Calculated properties

r²SCAN predicts that tetragonal AuCu2GaS4 (I-42m) has a formation enthalpy of -0.39 eV atom⁻¹.
GAM gives cubic Cs2SiH6 (Fm-3m) (uniaxially strained by +1% along [001]) (remark: doubtful) a harmonic average of the effective mass of holes over crystal directions of 1.956 m_e.
r²SCAN predicts that monoclinic Fe3Co2 (C2/c) has a N(E) within ~0.2 eV of EF of 1.477 states/eV per atom.
MACE-MPA-0 (machine-learned potential) predicts that tetragonal CuPTe3 (P4_2/mnm) has a GH of 8.36 GPa, an aggregate Young's modulus Y (VRH) of 18.82 GPa, an elastic stiffness constant C11 of 14.10 GPa, an elastic stiffness constant C12 of 3.30 GPa, an elastic stiffness constant C13 of 3.64 GPa and an elastic stiffness constant C33 of 30.19 GPa.
MACE-MPA-0 (machine-learned potential) predicts that BaCa5ZrO8 (Immm) has an average volume per atom of 16.0 Å³ per atom.
PBEsol gives K6OSe2 (P-3m1) a formation enthalpy of -1.07 eV atom⁻¹.
r²SCAN gives chalcopyrite-type zinc silicon phosphide (+0.8% (001) biaxial strain) an electron effective mass of 0.36 m_e. Measurements on unstrained ZnSiP2 (I-42d) find an electron mass of 0.4 m_e (single crystal).
r²SCAN predicts that monoclinic Pd3Zn8 (C2/m) has a min. optical phonon freq. at Γ (imag. as negative) of 65.88 cm⁻¹.
optB86b-vdW gives CS2 (P42/mnm) an elastic stiffness constant C33 of 9.62 GPa, an elastic stiffness constant C44 of 3.45 GPa and a Poisson's ratio νH in the Hill approximation of 0.363.
SCAN+rVV10 predicts that TaRh6Al5 (Cmmm) has a N(E) within ~0.4 eV of EF of 0.543 states/eV per atom.
PBEsol gives hexagonal indium arsenide (P-6m2) a N(E) within ~0.2 eV of EF of 0.527 states/eV per atom.
HSE06 gives orthorhombic K3AuSn4 (Pmmn) (under an applied pressure of 2 GPa) a unit cell dimension a of 6.851 angstrom, a lattice constant b of 12.01 angstrom, a c of 6.503 angstrom, a D_calc of 4.899 g/cm^3, an average nearest-neighbor distance of 2.989 angstrom and a shortest Sn–X distance (X in the first shell) of 2.771 angstrom.
SevenNet-l3i5 (machine-learned potential) predicts that cubic Laves phase UMn2 has an average volume per atom of 14.6 Å³ per atom. Measurements on it find a volume of 15.28 Å³/atom (diffraction).
HSE06 gives rhombohedral LaTlS2 (R-3m) (keeping the ErTlS2 lattice) a computed lowest direct band-gap energy E_dir of 2.594 eV.
r²SCAN predicts that orthorhombic Ca4NiAg3 (Pmm2) has a N(E) within ~0.2 eV of EF of 0.468 states/eV per atom.
vdW-DF2 gives orthorhombic GeS (Pnma) (+3.6% shear strain between [100] and [010]) a computed lowest direct band-gap energy E_dir of 1.654 eV. In the lab, unstrained GeS (Pnma) shows a smallest direct gap of 1.59 eV (single crystal, 295 K, photoreflectance).
optB86b-vdW predicts that monoclinic PdAuAg2Si6 (P2) has a N(E) within ~0.2 eV of EF of 0.328 states/eV per atom.
SCAN0 predicts that C26H16O2 (P21/c) has a computed energy band gap of 3.37 eV.
MEAM (force field) gives monoclinic MnFe2Ni8 (C2/m) (uniaxially strained by +2.4% along [100]) a strain energy of 3.426 meV atom⁻¹ and a uniaxial normal stress (compression negative) of 3.957 GPa.
PBE0-1/3 predicts that orthorhombic Mg2AgH5 (Cmcm) has a min. optical phonon freq. at Γ (imag. as negative) of -340.9 cm⁻¹.
r²SCAN gives tetragonal AlCrRh4Ga2 (P4/mmm) (under an applied pressure of 12 GPa) a N(E) within ~0.4 eV of EF of 0.436 states/eV per atom and a highest spin moment of any atom of 3.001 μB.
r²SCAN0 gives rhombohedral In6GaP7 (R3) a computed energy band gap of 2.44 eV.
PBEsol gives MgCd6ZnS8 (P-42m) an average volume per atom of 23.7 Å³ per atom.
r²SCAN+D3(BJ) predicts that HfZr2S3Se3 (Cm) (+1.6% biaxial strain in the (001) plane) (remark: doubtful) has an electron effective mass of 0.72 m_e.